Simulation summary

TaWSe4 [P-6m2] was studied in PBEsol, where its electronic density of states near the Fermi level (within about 0.2 eV) equals 0.428 states/eV per atom.

Within MACE-MPA-0 (machine-learned potential), Ni4GeSi [Pmmn] (+0.8% uniaxial strain along [010]) is found to have a strain energy E_s of 0.576 meV atom⁻¹ and a uniaxial stress (+ tensile, − compressive) of 2.003 GPa.

Within r2SCAN+rVV10, cubic ZrO2 [Fm-3m] (at a pressure of 9 GPa) is found to have a mean atomic volume of 10.6 Å^3/atom. Experiment gives ZrO2 (Fm-3m) at ambient pressure a volume of 11.34 Å³/atom (diffraction).

WS3 [P-421m] was studied in LDA, where its electronic density of states near the Fermi level (within about 0.4 eV) equals 0.607 states/eV per atom.

Within PBEsol, Nb6InPb [Pm-3] (-1.5% biaxial strain in the (001) plane) is found to have a ρ of 10.07 g cm⁻³, a mean distance to the closest neighbouring atom of 2.657 Å, a smallest first-neighbour distance of indium of 2.920 Å, a maximum distance from In to its first-shell neighbors of 2.962 Å and a relative change in the (001) interplanar spacing of 1.713 %.

Within PBEsol, Pb5SnS4Se2 [P1] ((001)-plane biaxial strain: +1%) is found to have a mean atomic volume of 26.7 Å^3/atom.

Within PBE, ordered Sc0.8In0.2N [Immm] (under biaxial strain of +1.6% in the (010) plane, other dimensions fixed) is found to have a computed band gap of 0.57 eV.

stage-2 LiC12 (+2.4% [1-100] uniaxial strain, lateral dimensions fixed) was studied in vdW-DF-C09, where its electronic density of states near the Fermi level (within about 0.4 eV) equals 0.128 states/eV per atom.

LaInN2 [P4/mmm] (at a pressure of 6 GPa) was studied in r2SCAN, where its mean atomic volume equals 15.4 Å^3/atom.

MnCoO2 [I41/amd] was studied in MACE-MPA-0 (machine-learned potential), where its Voigt–Reuss–Hill shear modulus equals 58.93 GPa, its VRH Young's modulus equals 156.8 GPa, its C11 equals 202.8 GPa, its C12 equals 127.8 GPa, its C13 equals 122.3 GPa and its C33 equals 234.8 GPa.

Within PET-MAD-S 1.6 (machine-learned potential), ordered AlAs0.5P0.5 [P3m1] is found to have a mean atomic volume of 21.7 Å^3/atom.

B2 MgAg [Pm-3m] was studied in r2SCAN, where its mean atomic volume equals 18.0 Å^3/atom. In the lab, MgAg (Pm-3m) shows a volume of 18.16 Å³/atom (diffraction).